DFT results

compound; symmetry; system; theory; remark; result; measured
Cd3STe2; Imm2; -2% biaxial strain in the (001) plane; HSE06; -; calculated band gap 1.32 eV; -
Ga₂SnTe₄; C2/m; -; HSE06; doubtful: this method may have relaxed the cell to another structure than the given one; volume 33.9 Å³/atom; -
YAuO2; R-3m; -; mBJ; -; median energy of the optical transitions 7.225 eV; -
ScAg₅; P6̄2m; -; r2SCAN+SOC; -; volume 17.8 Å³/atom; -
ordered MgGeP₁.₅Sb₀.₅; C2; -; MS1; -; hole mass (harmonic mean over directions) 0.278 m_e; -
AgBiOSe; P4/nmm; -; mBJ; -; hole mass (harmonic mean over directions) 0.559 m_e; -
Ba₂SrMgO; P4/mmm; -; vdW-DF; doubtful: the cell and its end members may not have kept one structure; energy of mixing from Ba3MgO and Sr3MgO in the Pm-3m structure -9.987 meV/atom; -
Pt₇Cu; Fm3̄m; -; BEEF-vdW; -; density of states within about 0.2 eV of the Fermi level 1.365 states/eV per atom; -
HfMnGe; P6̄2m; -; PET-OMat-S (machine-learned potential); -; formation energy -0.55 eV/atom; -
MgPd2O3; C2/m; on the lattice of MgNi2O3; PBEsol; -; "density of states within about 0.4 eV of the Fermi level 0.410 states/eV per atom; highest zone-centre vibration of the computed cell 594.9 cm⁻¹"; -
Ti₆HfNb₂In₃; Cmmm; (001) plane strained biaxially by +2.4%, remaining dimensions unchanged; LDA; -; density of states within about 0.4 eV of the Fermi level 1.280 states/eV per atom; -
SrCa₂Zn₃; P4/mmm; -; r2SCAN; -; volume 26.0 Å³/atom; -
Ca₂Pt₂Ga; Immm; fixed Ca₂Pt₂Sn cell; AM05; -; density of states within about 0.2 eV of the Fermi level 0.455 states/eV per atom; -
ordered Al₀.₂₅Ga₀.₇₅Y; P4/mmm; -; r2SCAN; -; density of states within about 0.2 eV of the Fermi level 0.380 states/eV per atom; -
ordered Cd₀.₂₅Zn₀.₇₅Se₀.₇₅Te₀.₂₅; P3m1; -; PBEsol; -; bulk modulus 56 GPa; -
ordered YSc₀.₅In₀.₅N₂; Cmmm; ε_biax = -2.4% in the (001) plane; r2SCAN; -; "energy relative to the unstrained cell 19.71 meV/atom; mean in-plane stress, positive in tension -10.13 GPa"; -
stannite Cu₂CdGeSe₄; -; -; HSE12s; -; calculated band gap 1.19 eV; band gap 1.29 eV (300 K)
Be₃CdZn₂Se₆; P3m1; -; PBEsol; -; elastic Debye temperature 302.4 K; -
Ta₂Ag; P4/nmm; -; EAM (force field); doubtful: it relaxed to a cell whose proportions differ from the given one's by over 8%; bulk modulus 147 GPa; -
KInSe; Cmcm; -; PET-MAD-S 1.6 (machine-learned potential); -; "shear modulus (Hill average) 14.95 GPa; Young's modulus (Hill average) 37.85 GPa; Poisson's ratio (Hill average) 0.265; longitudinal speed of sound in a polycrystal 3.382 km/s; transverse speed of sound in a polycrystal 1.911 km/s; elastic Debye temperature 200.4 K"; -
FeCo₂PdN; P4/mmm; -; OFR2; -; "density of states within about 0.2 eV of the Fermi level 0.655 states/eV per atom; spin polarisation near the Fermi level -60.27 %; largest spin moment on one atom 2.782 μB"; -
Na4OCl2; I4/mmm; -; HSE06; -; calculated smallest direct gap 3.476 eV; -
Ge3S4Te2; P-3m1; -; N12; doubtful: it includes the strain energy of another functional's geometry; formation energy -0.02 eV/atom; -
Y₃Au₃Ag₃Al₂Ga; Imm2; uniaxial strain ∥ [001]: +3.6%; MS-PBEl; -; "density of states within about 0.4 eV of the Fermi level 0.366 states/eV per atom; energy relative to the unstrained cell 4.129 meV/atom; uniaxial stress, positive in tension 1.587 GPa"; -